Formula	Symmetry	System	Method	Remark	Result	experimental value
AgAu2Sn	F-43m	-	PBE	-	average DOS within approximately ±0.2 eV of the Fermi level 0.276 states/eV per atom; mean Fermi velocity ⟨vF⟩ 9.385 10⁵ m/s	-
CaLi2	I4/mmm	-	MS2	-	average DOS within approximately ±0.2 eV of the Fermi level 0.736 states/eV per atom	-
Hf2ZrTi2N5	R-3m	-	WC	-	average DOS within approximately ±0.2 eV of the Fermi level 0.392 states/eV per atom	-
ordered Ta0.5Nb0.5Ru	I4/mmm	at 5 GPa	LDA	-	average DOS within approximately ±0.2 eV of the Fermi level 1.081 states/eV per atom; mean Fermi velocity ⟨vF⟩ 4.163 10⁵ m/s	-
rock-salt InN	Fm-3m	-	optB88-vdW	doubtful	average DOS within approximately ±0.2 eV of the Fermi level 0.020 states/eV per atom	-
RuNbO4	Cmmm	-	PBEsol	-	average DOS within approximately ±0.2 eV of the Fermi level 0.687 states/eV per atom; spin polarisation in the vicinity of the Fermi level -19.01 %; highest spin magnetic moment among all atomic sites 0.253 μ_B	-
CrTiN2	P63/mmc	-	PBEsol	doubtful	average DOS within approximately ±0.2 eV of the Fermi level 0.500 states/eV per atom; spin polarisation in the vicinity of the Fermi level -25.06 %	-
ordered Hf0.25Ti0.75	Imm2	ε_[100] = -1.2%, uniaxial	r2SCAN	-	average DOS within approximately ±0.2 eV of the Fermi level 0.874 states/eV per atom; mean Fermi velocity ⟨vF⟩ 3.109 10⁵ m/s	-
FeScO2Cl2	-	two-dimensional (2D) nanosheet	PBEsol	not the ground state; doubtful	average DOS within approximately ±0.2 eV of the Fermi level 0.343 states/eV per atom; spin polarisation in the vicinity of the Fermi level -35.14 %	-
Pb2FeTaO6	P4/mmm	at the lattice parameters of Ba2FeTaO6	WC	-	average DOS within approximately ±0.2 eV of the Fermi level 0.252 states/eV per atom; spin polarisation in the vicinity of the Fermi level -57.38 %; highest spin magnetic moment among all atomic sites 3.564 μ_B	unstrained Pb2FeTaO6 (alloy, R3m): ordered moment 3.08 μB (for Fe, 10 K, neutron powder diffraction)
ZnRuAs2	R3m	-	PBE	-	average DOS within approximately ±0.2 eV of the Fermi level 0.735 states/eV per atom; mean Fermi velocity ⟨vF⟩ 3.751 10⁵ m/s	-
Ni3Sn2Sb2	C2/m	-1% equibiaxial strain in (001)	PBE	-	average DOS within approximately ±0.2 eV of the Fermi level 0.440 states/eV per atom; strain-induced change in total energy 1.818 meV per atom; mean in-plane stress (negative in compression) -1.561 GPa	-
Mn3Fe2O5	R-3m	-	PBE	-	average DOS within approximately ±0.2 eV of the Fermi level 0.648 states/eV per atom; spin polarisation in the vicinity of the Fermi level -6.15 %; highest spin magnetic moment among all atomic sites 4.015 μ_B	-
Ti3SSe5	P3m1	-	optB88-vdW	-	average DOS within approximately ±0.2 eV of the Fermi level 0.256 states/eV per atom; Hill shear modulus 23.24 GPa; Young's modulus (Voigt–Reuss–Hill average) 57.55 GPa; C11 115.4 GPa; C12 27.59 GPa; C13 14.43 GPa	-
Cu2NF	P-4m2	-0.8% equibiaxial strain in (001)	PBEsol+D3	-	average DOS within approximately ±0.2 eV of the Fermi level 0.330 states/eV per atom; mean Fermi velocity ⟨vF⟩ 3.469 10⁵ m/s	-
GaH2F	P4/mmm	-	SCAN	-	average DOS within approximately ±0.2 eV of the Fermi level 0.057 states/eV per atom	-
In4PAsSb2	R3m	-0.5% biaxial strain in the (0001) plane	PBE+D3(BJ)	doubtful	average DOS within approximately ±0.2 eV of the Fermi level 0.051 states/eV per atom	-
A15 Nb3Pt	Pm-3n	-	PBEsol	-	average DOS within approximately ±0.2 eV of the Fermi level 1.208 states/eV per atom	-
SnPbGe2	Pmm2	-	PBEsol	doubtful: the k-mesh, or the interpolation on it, may be too coarse	average DOS within approximately ±0.2 eV of the Fermi level 0.468 states/eV per atom	-
Ca2CuGe	Amm2	-	PBEsol	-	average DOS within approximately ±0.2 eV of the Fermi level 0.569 states/eV per atom; mean Fermi velocity ⟨vF⟩ 3.713 10⁵ m/s	-
Co3PtGeSi3	R3	-	r2SCAN	-	average DOS within approximately ±0.2 eV of the Fermi level 0.442 states/eV per atom	-
MgSiPAs	R3m	-	PBE+SOC	-	average DOS within approximately ±0.2 eV of the Fermi level 0.366 states/eV per atom; mean Fermi velocity ⟨vF⟩ 3.441 10⁵ m/s	-
Sr2TiMnO6	P4/mmm	at 12 GPa	PBEsol	not the ground state; doubtful	average DOS within approximately ±0.2 eV of the Fermi level 0.070 states/eV per atom; spin polarisation in the vicinity of the Fermi level 96.88 %	-
RbAu5	P6/mmm	-	r2SCAN	-	average DOS within approximately ±0.2 eV of the Fermi level 0.214 states/eV per atom	-